## thortveitite-type Cd2As2O7 in C2/m
HSE06 results
calculated E$_{g}$^dir: 4.18 eV
bandgap calculated with spin–orbit coupling (SOC): 3.69 eV

## Zn2TaN3 in Cmc21, neutral N vacancy
r²SCAN results
change in net spin moment caused by a single vacancy: 1 μB

## monoclinic AlF$_{2}$H in C2/c, no. 15
r2SCAN+rVV10 results
theoretical density: 2.76 g cm⁻³
energy above the lowest-energy combination of other phases: 34 meV/atom
cohesive energy: 4.56 eV/atom

## Cr3Si-type Nb$_{3}$Sb(210)
r²SCAN results
WF: 4.11 eV

## PrMg2Cu9 in P63/mmc
r²SCAN results
remark: 4f moments left out
magnetization M: 0.00 μ_B/atom

## LiSnTe2 in R-3m, (0001) surface
r²SCAN results
WF: 3.73 eV

## tetragonal B$_{4}$Zr(201) in P4/mbm, no. 127
r2SCAN+rVV10 results
WF: 4.15 eV

## tetragonal ordered Ga$_{0.75}$Al$_{0.25}$P in I-42m, no. 121, neutral Al vacancy
r2SCAN+rVV10 results
change in net spin moment caused by a single vacancy: 2.99 μB

## orthorhombic AgCdGaTe$_{3}$(031) in C222$_{1}$, no. 20
r2SCAN+rVV10 results
surface energy: 0.43 J m⁻²

## tetragonal Ba$_{2}$OSe in P4/nmm, no. 129
derived from HSE06, and from the study of self-trapping (r2SCAN+rVV10, with the carrier's self-interaction removed), with any spin-orbit correction results
calculated E$_{g}$ (incl. any SOC shift) − STH level depth: 2.33 eV

## monoclinic GaLaSe$_{2}$(010) in Pm, no. 6
band alignment in G0W0 (on r2SCAN's bands) results
remark: a learned potential puts a cut that couldn't be used 0.07 J/m² lower
ionization energy (G0W0): 5.02 eV
one-shot GW electron affinity at the most stable facet: 3.93 eV

## orthorhombic Nb$_{14}$S$_{5}$ in Pnma, no. 62, interstitial P atom
r²SCAN results
binding energy (BE) of one additional P atom: -0.54 eV
excess volume of the cell with one added P atom over the pristine cell: 18.0 Å3
change in total cell magnetisation on addition of one phosphorus atom: 0.00 μB

## orthorhombic Mg$_{32}$MnPt$_{16}$Sn$_{15}$ in Fmm2, no. 42
r²SCAN results
theoretical density: 7.66 g cm⁻³
energy above the lowest-energy combination of other phases: 18 meV/atom
cohesive energy: 3.69 eV/atom
total density of states (TDOS) at E$_{F}$: 0.16 per eV per atom

## Ba3Sc4O9 in R-3m, (01-15) surface
r²SCAN results
surface energy: 1.11 J m⁻²

## cubic lanthanum sesquioxide, Ga at the La position
the study of a defect (r2SCAN, against HSE06's band edges) results
defect formation energy at mid-gap under the most favorable growth conditions: 2.27 eV

## monoclinic Ga$_{2}$S$_{5}$ in C2/m, no. 12
r2SCAN+rVV10 results
magnetization M: 0.00 μ_B/atom

## monoclinic C$_{2}$La$_{2}$S in C2/c, no. 15, interstitial He atom
r²SCAN results
binding energy (BE) of one additional He atom: -1.23 eV
excess volume of the cell with one added He atom over the pristine cell: 6.0 Å3
change in total cell magnetisation on addition of one helium atom: 0.00 μB

## CdIn4Sb4Se in Cm
HSE06 results
calculated E$_{g}$^dir: 0.45 eV
bandgap calculated with spin–orbit coupling (SOC): 0.25 eV

## cubic ordered W$_{0.5}$Mo$_{0.5}$ in Fd-3m, no. 227
r2SCAN, harmonic results
r2SCAN-calculated lowest optical vibrational frequency at Γ (minus sign for imaginary modes): 173 cm⁻¹
r2SCAN frequency of the highest-lying Γ phonon before the LO-TO correction: 218 cm⁻¹
lowest r2SCAN vibrational frequency among modes that double the unit cell (negative for an imaginary mode): 127 cm⁻¹
softest unstable phonon frequency calculated with the r2SCAN functional (negative, or 0 if there is none): 0 cm⁻¹
max. phonon freq. (r2SCAN): 257 cm⁻¹
mode-averaged phonon frequency ω$_{avg}$ from the r2SCAN meta-GGA: 182 cm⁻¹

## monoclinic HgMg$_{2}$Se$_{3}$ in Cc, no. 9, neutral Hg vacancy
r2SCAN+rVV10 results
change in net spin moment caused by a single vacancy: 0.00 μB

## tetragonal Co$_{2}$MgSc$_{3}$ in P4/mmm, no. 123
r²SCAN results
magnetization M: 0.18 μ_B/atom

## cubic AgPd$_{5}$Te$_{8}$(210) in F-43m, no. 216
r²SCAN results
surface energy: 0.43 J m⁻²

## monoclinic ordered CdSiAs$_{0.5}$P$_{1.5}$ in C2, no. 5
G0W0 with spin-orbit coupling results
calculated E$_{g}$: 1.99 eV

## Zn3Te2Se in Cc, interstitial Co
r2SCAN+rVV10 results
binding energy (BE) of one additional Co atom: -2.82 eV
excess volume of the cell with one added Co atom over the pristine cell: 10.0 Å3
change in total cell magnetisation on addition of one cobalt atom: 1 μB

## hexagonal Al$_{3}$Hf$_{2}$Ta$_{2}$ in P6/mmm, no. 191
r²SCAN results
remark: −0.98 eV and −1.27 eV on other faces
hydrogen adsorption energy calculated with the r²SCAN functional: -1.21 eV

## orthorhombic RbPO$_{3}$ (rubidium polyphosphate) in Pnma, no. 62
HSE06 results
calculated E$_{g}$: 6.58 eV

## rhombohedral Cr$_{8}$F$_{48}$HfMo$_{7}$ in R-3, no. 148
r2SCAN+U results
remark: the magnetic order is undecided
site magnetic moment (max.): 2.51 μB
volume magnetization μ$_{0M}$: 0.06 T
magnitude of the spin polarization at the Fermi level: 100 %
ferromagnetic stabilization energy relative to the lowest competing magnetic order: -10 meV per magnetic atom

## Hf3SiC in Cmcm
GGA-PBEsol results
calculated E$_{g}$: 0.00 eV

## monoclinic Ge$_{15}$MoO$_{56}$Sc$_{16}$ in C2/m, no. 12
r²SCAN results
theoretical density: 5.20 g cm⁻³
energy above the lowest-energy combination of other phases: 17 meV/atom
cohesive energy: 6.03 eV/atom

## scheelite strontium tungsten oxide
the study of doping limits (r2SCAN, against HSE06's band edges) results
E$_{C}$ − E$_{F}$ at the n-type doping limit: 0.52 eV
p-type Fermi-level pinning energy above the valence-band maximum: 1.25 eV

## Sc3MoN4 in P2/c, (10-1) surface
r2SCAN+rVV10 results
surface energy: 1.67 J m⁻²

## CuAl2-type NiZr$_{2}$
r2SCAN+rVV10 results
formation energy from the elements: -0.30 eV/atom
experiment: formation enthalpy -93.5 kJ/mol (by direct synthesis calorimetry)